DFT results

Task: estimate the r2SCAN+rVV10 result for the ordered In0.2Ga0.8Sb(11-20) surface [No. 160].
Answer: IP 4.72 eV

Task: estimate the DFT (r2SCAN) result for BaAgO2 [No. 62].
Answer: volume 16.9 A^3/atom

Q: What does r2SCAN+D4 give for Y2BiO2 [No. 139]?
A: The magnetization M is 0.00 Bohr magnetons per atom.

Q: What does DFT (r2SCAN) give for Yb2V2O7 pyrochlore?
A: The computed Eg is 0.00 eV.

Task: estimate the r2SCAN+rVV10 result for tin [No. 63].
Answer: mass density 5.25 g/cc, E_compound − E_competing phases 95 meV atom⁻¹ and crystal binding energy relative to isolated atoms 3.37 eV/atom
In the lab, Sn (I41/amd) shows a cohesive energy of 3.14 eV per atom (0 K). In the lab, Sn (white (β), I41/amd) shows a density of 7.28 g/cm³ (298 K).

Q: What does DFT (r2SCAN) give for Lu7GeNb7WO32 [No. 1]?
A: The shear modulus is 61 GPa and the Young modulus is 160 GPa.

Task: estimate the r2SCAN+rVV10 result for Mg4MnTe5 [No. 82].
Answer: formation energy per atom -0.93 eV/atom

Q: What does DFT (r2SCAN) give for Sc2CSe [No. 194]?
A: The mass density is 4.59 g/cc, the E_compound − E_competing phases is -64 meV atom⁻¹, the crystal binding energy relative to isolated atoms is 5.93 eV/atom and the density of states at the Fermi energy is 0.05 per eV per atom.

Task: estimate the SCAN result for Mg7Be16N15 [No. 12].
Answer: volume 7.5 A^3/atom

Q: What does DFT (r2SCAN) give for La10O10TeSe4 [P-3m1]?
A: The volume is 21.2 A^3/atom.

Q: What does DFT (r2SCAN) give for the (100) surface of ZnC2O4 [P21/c]?
A: The IP is 7.74 eV.

Task: estimate the DFT (r2SCAN) result for IrPd7Sb8 [No. 164].
Answer: mass density 9.69 g/cc, crystal binding energy relative to isolated atoms 3.91 eV/atom and density of states at the Fermi energy 0.534 per eV per atom

Task: estimate the hybrid DFT (HSE06) result for barium aluminum tantalate [No. 166].
Answer: computed Eg 5.04 eV

Q: What does DFT (r2SCAN) give for Sr2Pb6La4V5S22 [P-1] (element: S)?
A: The mean screening shift of the S 2p3/2 core level is 0.25 eV.

Q: What does DFT (PBEsol) give for RbAgTe [No. 198]?
A: The computed Eg is 0.97 eV.

Q: What does DFT (PBEsol) give for Ti12Ga5C6Te [P-6m2]?
A: The volume is 13.6 A^3/atom.

Q: What does DFT (r2SCAN) give for Zn3TeSe2 [P3m1]?
A: The magnetization M is 0.00 Bohr magnetons per atom.

Q: What does r2SCAN+rVV10 give for Cs12Ag5BiCuV5Te20Se4 [F222]?
A: The mass density is 5.06 g/cc, the E_compound − E_competing phases is 87 meV atom⁻¹ and the crystal binding energy relative to isolated atoms is 3.18 eV/atom.

Task: estimate the hybrid DFT (HSE06) result for cubic BaTiO3 [Pm-3m].
Answer: volume 12.6 A^3/atom
In the lab, it shows a volume of 13.14 Å³/atom (298 K, diffraction).

Task: estimate the DFT (r2SCAN) result for a neutral missing nitrogen atom in Mn8AlSi7N16 [No. 82] (under nitrogen-rich conditions).
Answer: E_f 2.81 eV

Task: estimate the DFT (r2SCAN) result for Mn2MoN3 [No. 194].
Answer: mass density 7.03 g/cc, E_compound − E_competing phases 19 meV atom⁻¹, crystal binding energy relative to isolated atoms 5.01 eV/atom and density of states at the Fermi energy 0.28 per eV per atom

Q: What does DD-RSH-CAM with spin-orbit coupling give for Os2ZrSi [Fm-3m]?
A: The computed Eg^dir − Eg (DD-RSH-CAM) is 0.57 eV.

Q: What does DFT (r2SCAN) give for the Sc5MgCu4(201) surface [No. 83]?
A: The E_vac − EF is 3.58 eV.

Task: estimate the r2SCAN+rVV10 result for Ac3BiS3 [R3c].
Answer: B0 62 GPa